DFT results

Calculations on Hf$_{4}$PtNa$_{4}$N$_{6}$ [P2/m, #10] with DFT-r2SCAN yield a volume of 15.0 Å³/atom.
With r²SCAN+rVV10, we obtain for Cd$_{2}$Sr$_{4}$As$_{2}$Se$_{3}$ [P-3m1, #164] a bulk modulus of 50 GPa.
Calculations on Zr$_{6}$Pb$_{2}$C$_{3}$H$_{4}$ [R-3m, #166] with DFT-r2SCAN yield a magnetic moment of 0.00 μB/atom.
With DFT-r2SCAN, we obtain for a (110) slab of Ga$_{4}$Co$_{3}$Fe [Im-3m, #229] a surface energy of 1.58 J/m2.
Calculations on Sn$_{11}$Pd$_{12}$TiLa$_{12}$ [Amm2, #38] with DFT-r2SCAN (remark: the magnetic order is undecided) yield a largest atomic moment of 1.34 μB, a magnetisation of 0.00 T, a size of the spin polarisation at Fermi level of 0.00 % and a lead of parallel spins over the best other order of -1 meV per magnetic atom.
With r²SCAN+rVV10, we obtain for a (221) slab of RaN$_{2}$O$_{6}$ [Pa-3, #205] a surface energy of 0.38 J/m2.
Calculations on a (21-1) slab of SnPtPd$_{5}$Si$_{2}$ [Pm, #6] with DFT-r2SCAN yield an adsorption energy of whole CO2 in r2SCAN of -0.15 eV.
With DFT-r2SCAN, we obtain for InPt$_{3}$Pd$_{4}$ [C2/m, #12] a volume of 15.6 Å³/atom.
Calculations on PbTlTi$_{2}$Hf$_{4}$B$_{10}$ [P3m1, #156] with DFT-r2SCAN yield a volume of 11.8 Å³/atom.
With DFT-r2SCAN, we obtain for AgLiNa$_{2}$O$_{2}$ [Ibam, #72] a magnetic moment of 0.00 μB/atom.
Calculations on Ga$_{2}$SrS$_{4}$ [Fddd, #70] with r²SCAN+rVV10 yield a density of 3.63 g/cm³, an energy above competing phases of -47 meV/atom and a cohesive energy of 4.29 eV/atom.
With r²SCAN+rVV10, we obtain for NdBa$_{2}$N$_{2}$ [R-3m, #166] (remark: 4f moments left out) a net moment of a free layer of 0 μB per nm².
Calculations on Ni$_{2}$CaSrB$_{2}$N$_{2}$ [Pmma, #51] with r²SCAN+rVV10 yield a volume of 12.3 Å³/atom.
With DFT-r2SCAN, we obtain for AlLiSi$_{2}$N$_{4}$ [Pbca, #61] a computed band gap of 4.15 eV.
Calculations on W$_{2}$As$_{3}$S$_{4}$ [P312, #149] with vdW-DF-cx yield a formation energy of -0.56 eV/atom.
In the lab, MoMnO4 (C2/m) shows a formation enthalpy of -1190 kJ/mol (298 K, thermochemical tables). Calculations on wolframite-type MoMnO$_{4}$ with r²SCAN+U yield a formation energy of -2.07 eV/atom.
Calculations on Hf4Ti4C5As2 [Pmma] with DFT-r2SCAN yield a formation energy of -0.99 eV/atom.
With DFT-HSE06, we obtain for CdRa$_{2}$O$_{3}$ [Pnma, #62] a computed band gap of 2.96 eV.
Calculations on marcasite-type FeP$_{2}$ with DFT-HSE06 yield a computed least direct gap of 2.05 eV.
Calculations on GaO [Pbca, #61] with DFT-r2SCAN yield a volume of 14.3 Å³/atom.
With DFT-r2SCAN, we obtain for V$_{4}$Zr$_{4}$Ge$_{3}$Si [Pm, #6] a mean energy of a set of vacancies of 2.75 eV.
With G0W0@r²SCAN, we obtain for spinel CdY$_{2}$Se$_{4}$ (start: r²SCAN) a least direct gap by G0W0 from r2SCAN of 2.02 eV and an excess of the least direct gap over the band gap by G0W0 from r2SCAN of 0.00 eV.
With DFT-HSE06, we obtain for KBe6I13 [R-3] a computed least direct gap of 3.69 eV.
As measured, AlFe (Pm-3m) has an ordered moment of 0 μB (for Fe). With DFT-r2SCAN, we obtain for AlFe [P4/mmm, #123] a largest atomic moment of 2.46 μB, a magnetisation of 0.00 T, a size of the spin polarisation at Fermi level of 0.00 % and a lead of parallel spins over the best other order of -111 meV per magnetic atom.